Calculated properties

SiTeS (I212121) (temperature: 300) was studied in r2SCAN+rVV10, where its lattice thermal conductivity along the c axis at 300 K (BTE, r2SCAN) equals 4.82 W/m·K. AgInTe2 (I-42d) (temperature: 300) was studied in r2SCAN+rVV10, where its lattice thermal conductivity along the c axis at 300 K (BTE, r2SCAN) equals 1.68 W/m·K. Experiment gives it a thermal conductivity of 0.8 W/(m K) (chalcopyrite, polycrystal, total thermal conductivity). Al2SiO4F2 (P42/mnm) (temperature: 300, grain: 20) was studied in r²SCAN, where its lattice thermal conductivity along the c axis at 300 K (BTE, r2SCAN) equals 22.98 W/m·K. When Al2SiO4F2 (topaz, Pnma) is measured, the thermal conductivity is 17.7 W/(m K) (along c). CaPo (P63/mmc) (temperature: 300) was studied in r2SCAN+rVV10, where its lattice thermal conductivity along the c axis at 300 K (BTE, r2SCAN) equals 4.19 W/m·K. CuAu-ordered GaAlAs2 (P-4m2) (temperature: 300) was studied in r²SCAN, where its lattice thermal conductivity along the c axis at 300 K (BTE, r2SCAN) equals 38.94 W/m·K. Experimentally, Al0.5Ga0.5As (alloy, F-43m) has a thermal conductivity of 11 W/(m K) (alloy). Within r²SCAN, Li2BeSiS4 (P-42c) (temperature: 300) is found to have a lattice thermal conductivity along the c axis at 300 K (BTE, r2SCAN) of 15.71 W/m·K. Within r²SCAN, CuAuGa2Te4 (I-4) (temperature: 300) is found to have a lattice thermal conductivity along the c axis at 300 K (BTE, r2SCAN) of 1.39 W/m·K. GaAlSb2 (P-4m2) (temperature: 300) was studied in r2SCAN+rVV10, where its lattice thermal conductivity along the c axis at 300 K (BTE, r2SCAN) equals 39.45 W/m·K. Mg3SbAs (P3m1) (temperature: 300) was studied in r2SCAN+rVV10, where its lattice thermal conductivity along the c axis at 300 K (BTE, r2SCAN) equals 1.25 W/m·K. Within r²SCAN, LiLuFeH6 (F-43m) (temperature: 300) is found to have a lattice thermal conductivity along the c axis at 300 K (BTE, r2SCAN) of 6.15 W/m·K. Within r²SCAN, MgNb4Se8 (F-43m) (temperature: 300) is found to have a lattice thermal conductivity along the c axis at 300 K (BTE, r2SCAN) of 5.94 W/m·K. Within r²SCAN, Y3GaTe6 (Cmc21) (temperature: 300) is found to have a lattice thermal conductivity along the c axis at 300 K (BTE, r2SCAN) of 1.55 W/m·K. Within r²SCAN, Mg2Si2C2O3 (P-3m1) (temperature: 300, grain: 20) is found to have a lattice thermal conductivity along the c axis at 300 K (BTE, r2SCAN) of 27.61 W/m·K. Within r²SCAN, Na4MoO5 (P21/c) (temperature: 300) is found to have a lattice thermal conductivity along the c axis at 300 K (BTE, r2SCAN) of 2.36 W/m·K. Within r²SCAN, ScOF (P21/m) (temperature: 300) is found to have a lattice thermal conductivity along the c axis at 300 K (BTE, r2SCAN) of 11.29 W/m·K. 2H-MoTe2 (P63/mmc) (temperature: 300) was studied in r2SCAN+rVV10, where its lattice thermal conductivity along the c axis at 300 K (BTE, r2SCAN) equals 2.31 W/m·K. In experiments on MoTe2 (P63/mmc), the thermal conductivity is 2.5 W/(m K) (single crystal, along c, 300 K, TDTR). LiBaN (Pca21) (temperature: 300) was studied in r2SCAN+rVV10, where its lattice thermal conductivity along the c axis at 300 K (BTE, r2SCAN) equals 1.48 W/m·K. Be2Si3O8 (C2) (temperature: 300) was studied in r²SCAN, where its lattice thermal conductivity along the c axis at 300 K (BTE, r2SCAN) equals 11.46 W/m·K. Within r²SCAN, CaAl2CO2 (P-3m1) (temperature: 300) is found to have a lattice thermal conductivity along the c axis at 300 K (BTE, r2SCAN) of 25.56 W/m·K. Sc2Ti3Ni4CuSn4Sb (Imm2) (temperature: 300) was studied in r²SCAN, where its lattice thermal conductivity along the c axis at 300 K (BTE, r2SCAN) equals 9.48 W/m·K and its r2SCAN isotope effect P = (κ_pure − κ_nat)/κ_nat on the lattice thermal conductivity at 300 K equals 2.6 %. Within r2SCAN+rVV10, Ca2PrAs2Br (P-3m1) (temperature: 300) is found to have a lattice thermal conductivity along the c axis at 300 K (BTE, r2SCAN) of 1.23 W/m·K. Within r²SCAN, Cu2BeSiS4 (Pmn21) (temperature: 300) is found to have a lattice thermal conductivity along the c axis at 300 K (BTE, r2SCAN) of 10.01 W/m·K. Within r²SCAN, SmRh3O6 (C2/m) (temperature: 300) is found to have a lattice thermal conductivity along the c axis at 300 K (BTE, r2SCAN) of 9.26 W/m·K and a r2SCAN isotope effect P = (κ_pure − κ_nat)/κ_nat on the lattice thermal conductivity at 300 K of 1.5 %. CuCdAuSiTe4 (I-4) (temperature: 300) was studied in r2SCAN+rVV10, where its lattice thermal conductivity along the c axis at 300 K (BTE, r2SCAN) equals 0.36 W/m·K.